{"formula": "YZnIn", "sg": "C2/m", "xc": "AM05", "N(E) within ~0.2 eV of E_F [states/eV per atom]": 0.697}
{"formula": "Ti3NiGe2Si2", "sg": "Pmm2", "xc": "r2SCAN-L", "N(E) within ~0.2 eV of E_F [states/eV per atom]": 0.522}
{"formula": "SnTe2", "sg": "R-3m", "xc": "BEEF-vdW", "N(E) within ~0.2 eV of E_F [states/eV per atom]": 0.563}
{"formula": "AgPt6Zr", "sg": "P4/mmm", "case": "+2.4% biaxial strain in the (001) plane", "xc": "SCAN", "N(E) within ~0.2 eV of E_F [states/eV per atom]": 0.875}
{"formula": "AgCu3S2", "sg": "R-3m", "case": "on the lattice of NaCu3S2", "xc": "optB88-vdW", "N(E) within ~0.2 eV of E_F [states/eV per atom]": 0.130}
{"formula": "NbZr3CN3", "sg": "P4/mmm", "xc": "DFT (PBEsol)", "N(E) within ~0.2 eV of E_F [states/eV per atom]": 0.349, "isotropic shear modulus μ (Hill approximation) [GPa]": 177.6, "Young's modulus (Voigt–Reuss–Hill average) [GPa]": 439.2, "elastic stiffness coefficient c11 [GPa]": 591.8, "elastic stiffness coefficient c12 [GPa]": 112.0, "elastic stiffness coefficient c13 [GPa]": 112.5}
{"formula": "VRe", "sg": "P21/m", "case": "+1.5% shear strain between [010] and [100]", "xc": "r2SCAN meta-GGA", "N(E) within ~0.2 eV of E_F [states/eV per atom]": 0.530, "average band velocity magnitude at E_F [10⁵ m/s]": 5.548, "ΔE vs. the undeformed cell [meV atom⁻¹]": 1.521, "shear stress [GPa]": 2.296}
{"formula": "SnCrSrPbO6", "sg": "F-43m", "case": "on the lattice of BaSrCrSnO6", "xc": "DFT (PBEsol)", "remark": "doubtful: the average over energy may be far from the value at the Fermi level itself, and can even change the other way", "N(E) within ~0.2 eV of E_F [states/eV per atom]": 0.436}
{"formula": "NiAs-type ScTe", "xc": "r2SCAN+rVV10", "N(E) within ~0.2 eV of E_F [states/eV per atom]": 0.754, "average band velocity magnitude at E_F [10⁵ m/s]": 3.076, "isotropic shear modulus μ (Hill approximation) [GPa]": 38.97, "Young's modulus (Voigt–Reuss–Hill average) [GPa]": 98.47, "elastic stiffness coefficient c11 [GPa]": 100.4, "elastic stiffness coefficient c12 [GPa]": 37.28}
{"formula": "Ir4CoLu", "sg": "Cmmm", "case": "at 10 GPa", "xc": "DFT (PBEsol)", "N(E) within ~0.2 eV of E_F [states/eV per atom]": 1.283}
{"formula": "UCs2I6", "sg": "Fm-3m", "xc": "r2SCAN meta-GGA", "remark": "doubtful", "N(E) within ~0.2 eV of E_F [states/eV per atom]": 0.754, "spin polarisation near the Fermi level [%]": 100}
{"formula": "PtCoCd2N", "sg": "P4/mmm", "xc": "HSEsol", "N(E) within ~0.2 eV of E_F [states/eV per atom]": 0.240, "isotropic shear modulus μ (Hill approximation) [GPa]": 35.36, "Young's modulus (Voigt–Reuss–Hill average) [GPa]": 98.24, "elastic stiffness coefficient c11 [GPa]": 194.4, "elastic stiffness coefficient c12 [GPa]": 79.24, "elastic stiffness coefficient c13 [GPa]": 101.7}
{"formula": "Pd3Y2Zn", "sg": "P4/mmm", "xc": "DFT-LDA", "remark": "doubtful: the k-mesh, or the interpolation on it, may be too coarse", "N(E) within ~0.2 eV of E_F [states/eV per atom]": 0.486}
{"formula": "L12 Fe3Ge", "case": "-2% uniaxial strain along [001]", "xc": "SCAN+rVV10", "N(E) within ~0.2 eV of E_F [states/eV per atom]": 0.438, "average band velocity magnitude at E_F [10⁵ m/s]": 4.882, "spin polarisation near the Fermi level [%]": 10.85, "maximum local spin moment [μB]": 2.623, "ΔE vs. the undeformed cell [meV atom⁻¹]": 2.173, "uniaxial stress (tension positive) [GPa]": -2.974, "expt.": "unstrained Fe3Ge (Pm-3m): ordered moment = 2.2 μB (for Fe, magnetization and Mossbauer spectroscopy)"}
{"formula": "TiRh", "sg": "P4/mmm", "case": "-3% uniaxial strain along [001]", "xc": "HSE06 hybrid DFT", "remark": "doubtful: the average over energy may be far from the value at the Fermi level itself, and can even change the other way", "N(E) within ~0.2 eV of E_F [states/eV per atom]": 0.766}
{"formula": "Ni3N", "sg": "P6322", "case": "+3% biaxial strain in the (10-10) plane", "xc": "vdW-DF2", "N(E) within ~0.2 eV of E_F [states/eV per atom]": 0.620}
{"formula": "Au3Al", "sg": "I4/mmm", "xc": "DFT (PBEsol)", "N(E) within ~0.2 eV of E_F [states/eV per atom]": 0.298, "average band velocity magnitude at E_F [10⁵ m/s]": 9.352}
{"formula": "WAu3", "sg": "P63/mmc", "xc": "DFT-LDA", "N(E) within ~0.2 eV of E_F [states/eV per atom]": 0.896}
{"formula": "CoFe5", "sg": "P2/m", "xc": "DFT (PBEsol)", "N(E) within ~0.2 eV of E_F [states/eV per atom]": 0.834, "spin polarisation near the Fermi level [%]": 23.60, "maximum local spin moment [μB]": 2.381}
{"formula": "VCu", "sg": "Pm-3m", "case": "on the lattice of VRu", "xc": "HSE12", "N(E) within ~0.2 eV of E_F [states/eV per atom]": 0.271, "average band velocity magnitude at E_F [10⁵ m/s]": 2.705, "isotropic shear modulus μ (Hill approximation) [GPa]": 41.06, "Young's modulus (Voigt–Reuss–Hill average) [GPa]": 112.9, "elastic stiffness coefficient c11 [GPa]": 167.8, "elastic stiffness coefficient c12 [GPa]": 140.8}
{"formula": "NbMn2B4", "sg": "Immm", "xc": "r2SCAN meta-GGA", "N(E) within ~0.2 eV of E_F [states/eV per atom]": 0.254, "spin polarisation near the Fermi level [%]": -26.31, "maximum local spin moment [μB]": 2.344}
{"formula": "RuCo2NiSi2", "sg": "P3m1", "xc": "DFT (PBEsol)", "N(E) within ~0.2 eV of E_F [states/eV per atom]": 0.740, "spin polarisation near the Fermi level [%]": -18.76, "maximum local spin moment [μB]": 0.398, "magnetocrystalline anisotropy energy E_MCA (positive favors an easy axis) [meV atom⁻¹]": -0.015, "MCA energy density (+ easy axis, − easy plane) [MJ/m³]": -0.224, "m_L (most magnetic element) [μB]": 0.006}
{"formula": "InPt2Y2", "sg": "P4/mbm", "case": "-1.5% biaxial strain in the (001) plane", "xc": "PBEsol+D3(BJ)+SOC", "remark": "doubtful", "N(E) within ~0.2 eV of E_F [states/eV per atom]": 0.634}
{"formula": "AlB3N3Sb", "sg": "P-6m2", "case": "on the lattice of AlB3N3As", "xc": "DFT-LDA", "N(E) within ~0.2 eV of E_F [states/eV per atom]": 0.107}